SevenNet-l3i5 (machine-learned potential) gives HfZr3Ta2Nb2Ge4 [C2] a formation enthalpy of -0.64 eV/atom.

LAK gives YAgSe2 [P2/m, #10] (remark: doubtful: it includes the strain energy of another functional's geometry) a formation enthalpy of -1.38 eV/atom.

DFT-PBEsol gives CuAl2AsS2 [I-4m2] a formation enthalpy of -0.66 eV/atom.

PBEsol+D3(BJ) gives Lu2S2Te [Immm, #71] (remark: doubtful: it includes the strain energy of another functional's geometry) a formation enthalpy of -1.83 eV/atom.

DFT (r2SCAN) predicts that Al3P2As [P3m1, #156] has a formation enthalpy of -0.70 eV/atom.

hybrid DFT (HSE06) predicts that ordered ZrVSi0.25Ge0.75 [I4mm, #107] has a formation enthalpy of -0.84 eV/atom.

DFT (r2SCAN) predicts that BeNaAgSiSe4 [I-4, #82] has a formation enthalpy of -0.71 eV/atom.

DFT-PBEsol gives HfPt3Zr4N2 [Fmmm, #69] a formation enthalpy of -0.55 eV/atom.

In the lab, YZn2 (Imma) shows a formation enthalpy of -143.8 kJ/mol (powder, 298 K, zinc vapour pressure by dew point). DFT-PBEsol predicts that YZn2 [Imma, #74] has a formation enthalpy of -0.42 eV/atom.

r²SCAN+D3(BJ)+SOC predicts that ScAu2AgGa2 [P-3m1, #164] has a formation enthalpy of -0.50 eV/atom.

optB88-vdW gives ordered SnS0.25Se1.75 [P3m1, #156] (remark: doubtful: it includes the strain energy of another functional's geometry) a formation enthalpy of -0.29 eV/atom.

DFT (r2SCAN) predicts that LaYGaSi [Amm2, #38] has a formation enthalpy of -0.79 eV/atom.

DFT-PBEsol predicts that Zr2CO [R3m, #160] (remark: doubtful: two programs disagree under PBEsol) has a formation enthalpy of -1.84 eV/atom.

MACE-MPA-0 (machine-learned potential) gives ScPdAg4 [F-43m] a formation enthalpy of -0.10 eV/atom.

OFR2 predicts that BiIn2SbTe6 [Cm, #8] (remark: doubtful: it includes the strain energy of another functional's geometry) has a formation enthalpy of -0.26 eV/atom.

hybrid DFT (HSE06) predicts that PbWO3 [Pm-3m] has a formation enthalpy of -1.37 eV/atom.

DFT (r2SCAN) predicts that Ba2CaNbSe6 [C2/m] has a formation enthalpy of -1.60 eV/atom.

hybrid DFT (HSE06) gives SnPbSeTe [Pmm2] a formation enthalpy of -0.41 eV/atom.

DFT-PBEsol predicts that ordered Mg0.5Hg0.5S [I-42d, #122] has a formation enthalpy of -0.81 eV/atom.

optB88-vdW gives MgSn2GeO4 [I4mm] a formation enthalpy of -1.63 eV/atom.

GAM predicts that Pd2AgZn [Fm-3m] has a formation enthalpy of -0.34 eV/atom.

MACE-MPA-0 (machine-learned potential) predicts that ordered Mg0.2Cd0.2Zn0.6Se [Imm2, #44] has a formation enthalpy of -0.80 eV/atom.

r²SCAN+rVV10 predicts that Co4RuWSi4 [Cmmm, #65] has a formation enthalpy of -0.05 eV/atom.

MACE-MPA-0 (machine-learned potential) gives Y3BiO4Se2 [Amm2, #38] a formation enthalpy of -2.62 eV/atom.